Mg2Be2ZnTe5 (R3m), under 1 GPa pressure by mBEEF => electronic DOS in a window of about ±0.2 eV centered on the Fermi energy 0.227 states/eV per atom
TaHfW2 (Fm-3m) by r2SCAN => electronic DOS in a window of about ±0.2 eV centered on the Fermi energy 1.071 states/eV per atom, mean Fermi velocity ⟨vF⟩ 5.927 10⁵ m/s, GH 70.04 GPa, E_VRH 190.0 GPa, C11 309.5 GPa, C12 175.8 GPa
ordered Hf0.25Ti0.75Ge (Pmmm), +1.12% shear deformation between [100] and [010] by r2SCAN => electronic DOS in a window of about ±0.2 eV centered on the Fermi energy 0.431 states/eV per atom, E_strain 0.158 meV per atom, shear stress component 0.291 GPa
CoNiAg2Al6 (Amm2) by BEEF-vdW => electronic DOS in a window of about ±0.2 eV centered on the Fermi energy 0.246 states/eV per atom
Ca2Au2Ga3Al (Cm), at 8 GPa by r2SCAN => electronic DOS in a window of about ±0.2 eV centered on the Fermi energy 0.272 states/eV per atom
LaAg2Si2 (I4/mmm) by SCAN+rVV10 => electronic DOS in a window of about ±0.2 eV centered on the Fermi energy 0.240 states/eV per atom
FeB (Pnma), spins ferromagnetic by BLYP => electronic DOS in a window of about ±0.2 eV centered on the Fermi energy 0.788 states/eV per atom, spin polarisation near the Fermi level -75.98 %, maximum site-projected spin moment 1.156 μ_B [observed: FeB (Pnma): ordered moment 1.1 μB (for Fe, 4 K, magnetisation)]
Ta2Se3 (P21/m), +1.5% uniaxial strain along [100], other dimensions held by optB88-vdW => electronic DOS in a window of about ±0.2 eV centered on the Fermi energy 0.437 states/eV per atom
AuPbSb (F-43m), constrained to the AuSnSb lattice by MS2 => electronic DOS in a window of about ±0.2 eV centered on the Fermi energy 0.289 states/eV per atom, mean Fermi velocity ⟨vF⟩ 7.359 10⁵ m/s
Pt2Co2GeSi3 (Pm) by PBEsol => electronic DOS in a window of about ±0.2 eV centered on the Fermi energy 0.230 states/eV per atom
rutile tungsten dioxide, +1% biaxial strain in (100), no Poisson relaxation by r2SCAN => electronic DOS in a window of about ±0.2 eV centered on the Fermi energy 0.311 states/eV per atom, average in-plane normal stress (+ tensile, − compressive) 6.451 GPa
ScHfAl4 (F-43m) by HISS+SOC => electronic DOS in a window of about ±0.2 eV centered on the Fermi energy 0.254 states/eV per atom
Pd2Au3In3 (P-62m) by PBEsol => electronic DOS in a window of about ±0.2 eV centered on the Fermi energy 0.209 states/eV per atom
Ti2Au4Cd3 (P-3m1) by LDA => electronic DOS in a window of about ±0.2 eV centered on the Fermi energy 0.661 states/eV per atom
Pd3CuIn2 (P3m1) by optB86b-vdW (remark: doubtful) => electronic DOS in a window of about ±0.2 eV centered on the Fermi energy 0.412 states/eV per atom
Pt2Mo-type VNi2 by BEEF-vdW => electronic DOS in a window of about ±0.2 eV centered on the Fermi energy 0.930 states/eV per atom, mean Fermi velocity ⟨vF⟩ 3.282 10⁵ m/s